Computed values

We ran LDA on the (112̄0) GaAlN₂ surface (P3m1, No. 156) (thickness t = 7.9 Å) and found that its ionization potential is 6.01 eV.

We ran WC on Pt₂Ge (P31m, No. 157) and found that its density of states within about 0.4 eV of the Fermi level is 0.228 states/eV per atom.

We ran PET-OMAD-S (machine-learned potential) on HfPtSi₂ (Pmn2₁, No. 31) and found that its formation energy is -0.71 eV per atom.

When the neutral Mg self-interstitial (Mgᵢ) in MgZn₂S₂Se (P3m1, No. 156) (24-atom cell, chemical potentials of the pure elements) is calculated with WC (remark: doubtful: it includes the strain energy of another functional's geometry), the formation energy is 1.57 eV.

When TiO2 (P42/mnm) is measured, the volume is 10.39 Å³/atom (diffraction). When TiO2(B) (C2/m) is calculated with GGA-PBE, the volume is 12.2 Å³ per atom.

In experiments on SiO2 (quartz, P3121), the mean surface energy is 0.78 J/m² (powder). We ran LDA on the (0001) α-quartz SiO₂ surface (P3₁21, No. 152) (thickness t = 9.1 Å) (remark: doubtful: it includes the strain energy of another functional's geometry) and found that its surface energy is 2.48 J/m².

When a sheet of Ge2SSe is calculated with GGA-PBE, the ionization potential is 4.67 eV.

We ran r²SCAN on a neutral O vacancy in cubic SrTiO3 (Pm-3m) (40-atom cell) and found that its mean outward shift of the defect site's first shell of neighbours is 0.081 Å and its largest shift of a host atom is 0.106 Å.

When the (100) surface of HfTaSi4 (Pmma) (3.6 Å film) is calculated with LDA (remark: doubtful), the density of states within about 0.2 eV of the Fermi level is 0.632 states/eV per atom.

When the neutral Zn vacancy (V_Zn) (next to 4 S) in Mg₃Zn₃S₅Se (P3m1, No. 156) (36-site supercell) is calculated with r²SCAN, the mean outward shift of the defect site's first shell of neighbours is 0.079 Å and the largest shift of a host atom is 0.147 Å.

In the lab, Co (Fm-3m) shows a mean surface energy of 1.95 J/m² (solid at melting point). When the (111) Co surface (Fm3̄m, No. 225) (thickness t = 8.1 Å) is calculated with PET-OMat-S (machine-learned potential), the surface energy is 2.06 J/m².

We ran GGA-PBE on Ti4CN3 (R-3m) and found that its density of states within about 0.4 eV of the Fermi level is 0.376 states/eV per atom.